[r2SCAN meta-GGA] TiNbS3Se [Cm, #8] (remark: doubtful: it includes the strain energy of another functional's geometry): energy of formation = -1.3 eV/atom
[PET-OMat-S+D3(BJ) (machine-learned potential)] Al3PAs2 [P3m1, #156]: volume = 22 Å³/atom
[r2SCAN meta-GGA] Ta2AsP3 [P1, #1]: volume = 16 Å³/atom
[rMS-RPBEl] Al4N3As [Pmm2, #25], on the lattice of Ga4N3As: calculated band gap = 0.0 eV
[DFT (PBEsol)] BaSrAuAs [F-43m] (remark: doubtful): mean electronic relative permittivity = 22.21, long-wavelength refractive index (mean over directions) = 4.713
[r2SCAN meta-GGA] RbScIn2I6 [R3, #146]: density = 4.033 g/cm³, mean distance to the nearest neighbour = 3.078 Å, lattice constant a = 8.518 Å, lattice constant c = 22.04 Å, mean distance from the Sc site to its 6 nearest neighbours = 2.912 Å
[DFT (PBEsol)] B2Al2NP3 [C2, #5]: volume = 13 Å³/atom
[M06] B2ClBr5 [Pm, #6], at 4 GPa: calculated band gap = 5.3 eV
[DFT-LDA] CaLaSbTe [R3m]: volume = 32 Å³/atom
[HSE06 hybrid DFT] RbTlS2 [P-6m2, #187]: calculated band gap = 2.2 eV
[SCAN] MgMoSe4 [P2/c, #13] (remark: doubtful: it includes the strain energy of another functional's geometry): energy of formation = -0.5 eV/atom
[DFT (PBEsol)] LuOsH6 [R-3m, #166]: net moment = 0.1 μB/atom
[r2SCAN meta-GGA] Ba2TaSnO6 [P4/mmm, #123], at 12 GPa: lattice constant a = 4.046 Å, lattice constant c = 8.119 Å, density = 8.373 g/cm³, mean distance to the nearest neighbour = 2.178 Å, shortest distance from O to its first shell of neighbours = 1.980 Å, longest distance from O to its first shell of neighbours = 2.023 Å
[TASK] BiAsSe3 [R3m, #160], at 3 GPa: calculated smallest direct gap = 0.620 eV
[DFT (PBEsol)] D022-Mn3Ga [I4/mmm] (remark: without LO-TO splitting): top optical phonon = 277 cm-1
[optB86b-vdW] Ti2NbPd [Fm-3m, #225]: density of states within about 0.2 eV of the Fermi level = 1.065 states/eV per atom, mean Fermi velocity = 2.713 10⁵ m/s
[HSE06 hybrid DFT] Cs3SO4Br [P-43m, #215]: density = 3.382 g/cm³, mean distance to the nearest neighbour = 2.285 Å, lattice constant a = 6.559 Å, mean distance from the Br site to its 6 nearest neighbours = 3.279 Å
[DFT (PBEsol)] LaZnSi [P63/mmc, #194]: bulk modulus = 84 GPa
[PET-OMat-S+D3(BJ) (machine-learned potential)] In4PAsSb2 [Pmm2, #25], +0.5% biaxial strain in the (001) plane: energy relative to the unstrained cell = 0.285 meV/atom, mean in-plane stress, positive in tension = 0.296 GPa
[PBEsol on HSE06 bands + SOC] Ca2CdO3 [Immm]: electron mobility at 300 K (mean over directions) = 158.2 cm²/(V s)
[DFT-LDA] In7AlP8 [F-43m], on the lattice of In7AlAs8: calculated smallest direct gap = 0.206 eV
[SG4] FrScS2 [P63/mmc], on the lattice of FrScSe2: static permittivity = 23
[DFT-LDA] 2H-chromium disulfide, +1.8% shear strain between [11-20] and [0001]: lowest optical phonon at the zone centre (negative if imaginary) = 23.10 cm⁻¹
[DFT (PBEsol)] CuAgCdSiS2Te2 [C2]: bulk modulus = 59 GPa
[DFT (PBEsol)] ScLiTe2 [R3m] (remark: doubtful): mean electronic relative permittivity = 9.715, long-wavelength refractive index (mean over directions) = 3.117
[DFT (PBEsol)] PdSeO4 (palladium selenate) [C2/c, #15], +3.6% uniaxial strain along [100]: lattice constant a = 8.052 Å, lattice constant c = 7.739 Å, density = 4.396 g/cm³, mean distance to the nearest neighbour = 1.734 Å, shortest distance from O to its first shell of neighbours = 1.681 Å, longest distance from O to its first shell of neighbours = 1.684 Å; vs experimental value: PdSeO4 (C2/c): a = 8.171, b = 5.286, c = 8.115 Å (single crystal, single-crystal X-ray diffraction, on the paper's own axes)
[r2SCAN+D4+SOC] MgHgZnCdTe4 [Cm, #8], -3% biaxial strain in the (010) plane: volume = 32 Å³/atom
[HSE06 hybrid DFT] Zn4SSe3 [P-43m, #215], at 4 GPa: calculated smallest direct gap = 2.829 eV
[r2SCAN meta-GGA] MgIn2SiO6 [R3, #146]: mean electron mass = 0.31 m_e
[PET-MAD-S 1.6+D3(BJ) (machine-learned potential)] Bi4TeSe5 [Cm]: energy of formation = -0.4 eV/atom
[r2SCAN meta-GGA] La2CoSn [R3m, #160], +1.6% biaxial strain in the (11-20) plane, other dimensions held: mean distance to the nearest neighbour = 2.901 Å, shortest distance from La to its first shell of neighbours = 3.052 Å, longest distance from La to its first shell of neighbours = 3.834 Å
[PET-OMat-S (machine-learned potential)] AlB2P2Sb [P3m1, #156]: lowest optical phonon at the zone centre (negative if imaginary) = 95.32 cm⁻¹